Computed values

formula & space group & case & theory & remark & result & lab value \\
\hline
olivine MgMnGeO₄ & - & - & r2SCAN & - & largest on-site spin moment 4.570 Bohr magnetons & - \\
Sr₃Os₂MnO₉ & No. 63 & - & r2SCAN & - & largest on-site spin moment 4.330 Bohr magnetons & - \\
Cs₂MnS₂ & No. 72 & - & LDA & - & largest on-site spin moment 4.423 Bohr magnetons & - \\
La₂Fe₂Zn₃Sn & No. 63 & - & PBE & - & largest on-site spin moment 2.450 Bohr magnetons & - \\
VAsO₄F & No. 15 & - & r2SCAN & - & largest on-site spin moment 1.020 Bohr magnetons & - \\
MnClI & - & ultrathin sheet & PBEsol & not the ground state & largest on-site spin moment 4.377 Bohr magnetons & - \\
CdCoF₄ & No. 65 & ferromagnetic (001) sheets with alternating magnetization & rSCAN & - & largest on-site spin moment 2.757 Bohr magnetons & - \\
Mn₂P₂S₃Se₃ & No. 146 & +1% biaxial strain in (0001), no Poisson relaxation & r²SCAN+rVV10 & - & largest on-site spin moment 4.391 Bohr magnetons; strain energy Es 1.760 meV/atom; mean in-plane stress σ∥ (positive = tensile) 1.296 GPa & unstrained MnPS1.5Se1.5 (alloy, layered rhombohedral, MnPSe3 type, R-3): ordered moment 4.37 μB (for Mn, 15 K, neutron magnetic PDF) \\
V₃Mn₃Tl₄O₁₂ & No. 22 & - & r2SCAN & - & largest on-site spin moment 4.510 Bohr magnetons & - \\
Sr₃Mn₂O₈ & No. 166 & - & HSE03 & - & largest on-site spin moment 1.789 Bohr magnetons & - \\
CuCl2 & - & sheet, +1.5% uniaxial strain in its plane, at right angles to a shortest lattice vector & WC & - & largest on-site spin moment 0.057 Bohr magnetons & - \\
Mn₄OF₆ & No. 68 & - & r2SCAN & - & largest on-site spin moment 4.600 Bohr magnetons & - \\
BaFeMn₂O₆ & No. 12 & - & r2SCAN & - & largest on-site spin moment 4.110 Bohr magnetons & - \\
BaMnP2O7 & P-1 & - & r2SCAN & - & largest on-site spin moment 4.570 Bohr magnetons & - \\
VO₂ & No. 62 & sheared by +1.8% between the [100] and [001] axes & PBEsol & - & largest on-site spin moment 1.029 Bohr magnetons; strain energy Es 0.446 meV/atom; shear stress component 0.517 GPa & - \\
Ni₂Sn₃O₈ & No. 5 & - & PBE+U & - & largest on-site spin moment 1.770 Bohr magnetons & - \\